Crystal & Symmetry & Case & Method & Remark & Computed bandgap [eV] & experiment \\
\hline
VRuN & No. 119 & (100)-oriented surface, 4.0 Å film & DFT-r2SCAN & - & 0.0 & - \\
Pt$_{3}$S$_{2}$Se$_{4}$ & - & two-dimensional (2D) nanosheet & AM05 & doubtful: the run may have ended in a false, metastable or unconverged electronic or spin state & 0.0 & - \\
NaLi3Ta4O12 & R32 & - & DFT-r2SCAN & - & 3.6 & - \\
Mg$_{2}$Zn$_{2}$Br$_{7}$Cl & - & two-dimensional (2D) nanosheet & HSE03 & - & 4.8 & - \\
Ir$_{2}$PdNiGe$_{4}$ & No. 6 & - & DFT-PBE & - & 0.0 & - \\
MgO (magnesium oxide) & - & (110)-oriented surface, 10.5 Å film & DFT-HSE06 & - & 3.4 & bulk MgO (Fm-3m): band gap = 7.8 eV \\
Cu4OSe & P-43m & (110) surface, 6.6 Å film & DFT-HSE06 & - & 1.6 & - \\
Ge$_{2}$N$_{2}$O & No. 36 & - & B3LYP & - & 4.6 & - \\
InGaPAs & Pmm2 & - & PBE0@PBE & - & 1.6 & - \\
orthorhombic germanium monosulfide & No. 62 & two-dimensional (2D) nanosheet, 2 layers & DFT (LDA) & - & 1.4 & GeS (Pnma): band gap = 1.6 eV (nanostructure, 60 layers, absorption edge) \\
Mg2SnSiN4 & I-4 & (100) surface, 4.7 Å film & DFT-HSE06 & - & 1.8 & - \\
Al$_{2}$NP & No. 156 & (11-20)-oriented surface, 7.0 Å film & PBE+D3(BJ) & - & 1.5 & - \\
Mg$_{2}$Sn$_{2}$As$_{3}$ & No. 160 & (11-20)-oriented surface, 8.1 Å film & DFT-PBE & - & 0.6 & - \\
SnSi5 & P3m1 & (11-20) surface, 6.0 Å film, hydrogen-capped & PBE0 & - & 2.8 & - \\
Sc$_{4}$AsP$_{3}$ & No. 221 & - & DFT (LDA) & - & 0.0 & - \\
KLaAl$_{8}$ & No. 12 & (010)-oriented surface, 4.4 Å film & DFT-PBE & - & 0.0 & - \\